La2YSb2 (P4/mbm, tetragonal)
functional: r2SCAN
density of states within about 0.4 eV of the Fermi energy: 0.827 states/eV per atom

SrCaInN (Cmcm), Ba substituting for Ca, 1 in 8
functional: PBEsol
energy of substitution: 0.98 eV

Mn2FePtNi2 (P4mm), (110) surface, 7.7 Å film
functional: HSE06
remark: doubtful: it includes the strain energy of another functional's geometry
specific surface energy: 1.75 J/m2

PdAl4Si (I41/amd), (110) surface, 4.2 Å film
functional: r2SCAN
mean nearest-neighbour (NN) spacing: 2.493 angstrom
slab thickness d between the centres of the outermost atoms: 2.445 angstrom
shortest nearest-neighbor distance: 2.430 angstrom

magnesium peroxide (MgO2) (Pa-3, cubic)
functional: HSE06
theoretical VBM–CBM gap: 6.56 eV
measured: MgO2 (Pa-3): optical gap = 4.41 eV (nanostructure, UV-Vis absorption)

Ti2WCo (Cmmm, orthorhombic)
functional: r2SCAN
theoretical VBM–CBM gap: 0.00 eV

MgAg8Sn2 (C2/m, monoclinic), (001) surface plane, 12.7 Å thick film
functional: PET-OMat-S (machine-learned potential)
specific surface energy: 0.66 J/m2

ordered InP0.75Sb0.25 (R3m, rhombohedral), (11-20) surface plane, 8.5 Å thick film
functional: LDA
electron affinity χ: 4.19 eV

MgGa2 (P63/mmc), (0001) surface, 10.2 Å film
functional: r2SCAN
density of states within about 0.2 eV of the Fermi energy: 0.317 states/eV per atom

NaLiMnI3Br (P1)
functional: PBEsol
ν_VRH: 0.374
polycrystalline longitudinal sound velocity: 1.595 km/s
transverse sound velocity vt of the polycrystalline aggregate: 0.715 km/s
θD^el: 71.79 K

Pd4Pt2AlIn (I4/mmm, tetragonal)
functional: PBEsol
density of states within about 0.4 eV of the Fermi energy: 0.749 states/eV per atom
Hill shear modulus: 63.60 GPa
Hill-averaged Young's modulus: 172.6 GPa
maximum phonon frequency at Γ (simulation cell): 230.5 cm^-1
E_mix (ref. Pd6AlIn and Pt6AlIn, both Fm-3m): -2.408 meV/atom
ν_VRH: 0.357

Cu2SiSeTe2 (Cmc21, orthorhombic)
functional: BEEF-vdW
remark: doubtful
electron band mass: 0.45 m₀

WAl12 (Im-3, cubic), Sn incorporated on the Al sublattice (Sn(Al)), 1-in-24 replacement
functional: TM
remark: doubtful: it includes the strain energy of another functional's geometry
energy of substitution: 0.29 eV

ZrCuGa (Pnma), (100) surface, 9.7 Å film
functional: PBEsol
specific surface energy: 2.18 J/m2

FePd6Zn5 (C2/m, monoclinic), (100) surface plane, 6.5 Å thick film
functional: optB88-vdW
remark: doubtful: it includes the strain energy of another functional's geometry
specific surface energy: 1.48 J/m2

CaMoO3 (Pnma, orthorhombic), Ta incorporated on the Mo sublattice (Ta(Mo)), 1-in-8 replacement
functional: HSE06
remark: doubtful: the cell isn't fully relaxed
density of states within about 0.4 eV of the Fermi energy: 0.196 states/eV per atom

AuHS (Aem2)
functional: LDA
theoretical minimum direct band gap: 2.132 eV

ScCuIn (P-62m, hexagonal), (10-10) surface plane, 12.7 Å thick film
functional: r²SCAN+SOC
density of states within about 0.2 eV of the Fermi energy: 0.550 states/eV per atom

Ta10Ga6C (P-31m, trigonal), Si incorporated on the Ga sublattice (Si(Ga)), 1-in-12 replacement
functional: r²SCAN+SOC
density of states within about 0.4 eV of the Fermi energy: 0.398 states/eV per atom

Mn2FeGeN (I4/mcm, tetragonal), Sn incorporated on the Ge sublattice (Sn(Ge)), 1-in-8 replacement
functional: SevenNet-0 (machine-learned potential)
energy of substitution: 0.39 eV

CaLa2ZrO6 (R-3, rhombohedral), (10-10) surface plane, 3.4 Å thick film
functional: r2SCAN
electron affinity χ: 1.39 eV

dihafnium silicide (Hf2Si) (I4/mcm, tetragonal)
functional: r2SCAN
a: 6.558 angstrom
lattice constant c: 5.171 angstrom
measured: a = 6.48, c = 5.21 Å (tetragonal)

Fr2WBr6 (Fm-3m, cubic), (111) surface plane, 18.5 Å thick film
functional: PET-MAD-S 1.6 (machine-learned potential)
specific surface energy: 0.13 J/m2

InAlN2 (Pmm2), Si substituting for In (site 1 of 2), 1 in 12
functional: HSE06
remark: doubtful: it includes the strain energy of another functional's geometry
energy of substitution: -2.01 eV

Fe2CoNi (Cm, monoclinic), neutral vacancy on the Ni sublattice (V(Ni)), calculated in a cell of 36 atoms
functional: PBEsol
density of states within about 0.4 eV of the Fermi energy: 1.377 states/eV per atom
spin polarization near the Fermi level: -29.20 %
net μ_spin per cell: 62.86 μ_B
largest local spin magnetic moment μ_spin: 2.512 μ_B

Ni3In (P63/mmc, hexagonal), Nb incorporated on the In sublattice (Nb(In)), 1-in-6 replacement
functional: HSE03
remark: doubtful
net μ_spin per cell: 8.02 μ_B

K2TeI4 (I4/mmm, tetragonal), Se incorporated on the I sublattice (Se(I)), 1-in-16 replacement
functional: PBEsol
theoretical maximum bandgap in the neighbourhood of the Fermi energy: 1.036 eV
theoretical highest occupied to lowest unoccupied eigenvalue gap: 0.169 eV

Zr6MnS2 (P31m), neutral Ar interstitial, 27-atom cell
functional: HSE06
density of states within about 0.4 eV of the Fermi energy: 0.524 states/eV per atom
spin polarization near the Fermi level: -4.64 %
largest local spin magnetic moment μ_spin: 3.079 μ_B

Y5BSe4 (I4/m, tetragonal)
functional: HSE06
density of states within about 0.4 eV of the Fermi energy: 0.280 states/eV per atom

ZrNb3CN3 (P3m1, trigonal), neutral vacancy on the C sublattice (V(C)), relative to the pure elements, supercell of 32 atoms
functional: TM
remark: doubtful: it includes the strain energy of another functional's geometry
defect formation enthalpy ΔHf: 1.56 eV

NiCu (I41/amd, tetragonal), (001) surface plane, 8.7 Å thick film
functional: HSE06
theoretical VBM–CBM gap: 0.00 eV

molybdenum diphosphide (MoP2) (Cmc21, orthorhombic), (100) surface plane, 9.4 Å thick film
functional: HISS
remark: doubtful: it includes the strain energy of another functional's geometry
specific surface energy: 2.75 J/m2